First-principles data

Calculations on Mg6Ir2Au (P-3m1, trigonal) with PET-OMAD-S (machine-learned potential) yield a volume of 16.8 A^3/atom. Calculations on AlB4N5 (I-4, tetragonal) (+3% biaxial strain in the (001) plane) with GGA-PBEsol yield an elastic strain energy of 23.00 meV per atom and a half-trace of the in-plane stress tensor (compression negative) of 17.95 GPa. Calculations on TlGaCl6 (R-3, rhombohedral) with r²SCAN yield a calculated band gap of 1.55 eV. With r2SCAN+D3(BJ), we obtain for MgAcGeBr (R-3m) (at 1 GPa) a lattice parameter a of 4.530 Å, a unit-cell parameter c of 40.06 Å, a volumetric mass density of 5.652 g/cm³, a nearest-neighbor distance averaged over all atoms of 2.946 Å, a minimum distance from Mg to its nearest neighbors of 2.740 Å and a longest Mg bond length in the first coordination shell of 2.771 Å. With r²SCAN, we obtain for Rb2Ga2Br5Cl (P1) an enthalpy of formation of -1.55 eV atom⁻¹. Calculations on CsHO (Cmc2_1, orthorhombic) with GW (G0W0@PBE) yield a calculated band gap of 5.94 eV. With GGA-PBEsol, we obtain for GaAs (P4_2/mnm, tetragonal) (+2.4% biaxial strain in the (001) plane) an elastic strain energy of 10.38 meV per atom and a half-trace of the in-plane stress tensor (compression negative) of 2.815 GPa. Calculations on Pd2AuZn3 (P4/mmm, tetragonal) (+1% biaxial strain in the (001) plane) with vdW-DF3-opt1 yield a volume of 14.4 A^3/atom. With WC, we obtain for CdHg3Se2STe (Cm, monoclinic) a volume of 29.3 A^3/atom. Measurements on CoPd3 (alloy, Fm-3m) find a saturation moment per atom of 0.85 μB (magnetic induction). Calculations on CoPd3 (I4/mmm, tetragonal) with GGA-PBEsol yield a total magnetic moment per atom of 0.74 μB/atom. Calculations on Au5Cu (P-62m, hexagonal) with HSE yield a density of states within about 0.2 eV of the Fermi energy of 0.250 states/eV per atom. With MS-PBEl, we obtain for Y2InSe (R-3m, rhombohedral) a volume of 26.8 A^3/atom. Calculations on YScTa (I4mm, tetragonal) with GGA-PBEsol yield a minimum optical phonon frequency ω_min at the Γ point (imaginary modes negative) of 89.13 cm^-1. In the lab, Fe (Im-3m) shows a volume of 11.76 Å³/atom (298 K, diffraction). With EAM (force field), we obtain for ω-Fe a volume of 11.8 A^3/atom. With BEEF-vdW, we obtain for Ca2N2H (C2/c) a volume of 15.3 A^3/atom. With PET-OMAD-S (machine-learned potential), we obtain for Sr2MgCd3In2Sn2 (C2) a bulk modulus B of 43 GPa.